Simulation summary

According to r²SCAN, tetragonal TiHf3CN3 (I4mm, tetragonal) has a volume of 11.4 Å³/atom. According to HSE06, LaCuSb (P63/mmc) has a volume of 24.8 Å³/atom. At the r²SCAN level, CaMgAu2Ga (I-4m2) shows a volume of 21.1 Å³/atom. According to HSE06, monoclinic PbSi3C3Sn (Pm, monoclinic) ((001)-plane biaxial strain: -1%) has a volume of 15.3 Å³/atom. At the LDA level, hexagonal SnZnCa (P6_3mc, hexagonal) (at 0.5 GPa) shows a volume of 21.7 Å³/atom. Experiment gives SnZnCa (P63mc) at ambient pressure a volume of 23.86 Å³/atom (diffraction). According to PET-OMAD-S (machine-learned potential), tetragonal HgCd4SeTe4 (I-4m2, tetragonal) has a volume of 33.0 Å³/atom. According to rev-vdW-DF2, LaPtZn (P-6m2) has a volume of 22.6 Å³/atom. At the PBEsol level, trigonal MgSb2C2 (P-3m1, trigonal) (remark: doubtful: it relaxed to a cell whose proportions differ from the given one's by over 8%) shows a volume of 16.6 Å³/atom. According to PBEsol, CaB2GeO6 (R-3) has a volume of 10.0 Å³/atom. According to Stillinger-Weber (force field), trigonal Zn3HgS2Te2 (P3m1, trigonal) has a volume of 25.1 Å³/atom. According to LDA, In3BN4 (P-43m) (at 3 GPa) has a volume of 11.9 Å³/atom. At the LDA level, orthorhombic GeSi3 (Cmcm, orthorhombic) ((001)-plane biaxial strain: -0.75%) shows a volume of 20.1 Å³/atom. According to MS1, cubic Cu4PdNb (F-43m, cubic) has a volume of 12.7 Å³/atom. At the MACE-MPA-0 (machine-learned potential) level, monoclinic AuInI2 (C2/m, monoclinic) (uniaxial strain ε = -0.5% along [100]) shows a volume of 42.1 Å³/atom. According to PET-MAD-S 1.6 (machine-learned potential), orthorhombic Ir3Pt (Cmmm, orthorhombic) has a volume of 14.5 Å³/atom. According to PET-MAD-S 1.6 (machine-learned potential), wurtzite ZnTe (P6_3mc, hexagonal) ((10-10)-plane biaxial strain: +2.4%) has a volume of 29.4 Å³/atom. As measured, unstrained ZnTe (P63mc) has a volume of 27.59 Å³/atom (diffraction). At the LDA level, tetragonal Ti2LaSi2C (P4/mmm, tetragonal) shows a volume of 16.2 Å³/atom. According to PET-OMAD-S (machine-learned potential), tetragonal Li4Cs2BrCl5 (I-42m, tetragonal) has a volume of 25.2 Å³/atom. According to r2SCAN+rVV10, tetragonal CuAg2SbTe4 (I-42m, tetragonal) (uniaxial strain ε = +2% along [100]) has a volume of 30.8 Å³/atom. At the rev-vdW-DF2 level, cubic ZrAg3NaS4 (P-43m, cubic) shows a volume of 25.2 Å³/atom. According to r2SCAN+rVV10, monoclinic SnHf2S4Se2 (Cm, monoclinic) has a volume of 24.0 Å³/atom. According to HSE06, orthorhombic Ga2AlMo3Sb3 (Fmm2, orthorhombic) ((100)-plane biaxial strain: -1.6%) has a volume of 16.5 Å³/atom. At the LDA level, Au3SnSb2 (Fmmm) shows a volume of 22.1 Å³/atom. At the SCAN+rVV10 level, rhombohedral Al4C3 (R-3m) (+1.5% biaxial strain in the (11-20) plane) shows a volume of 11.6 Å³/atom. Experimentally, unstrained Al4C3 (R-3m) has a volume of 11.42 Å³/atom (diffraction).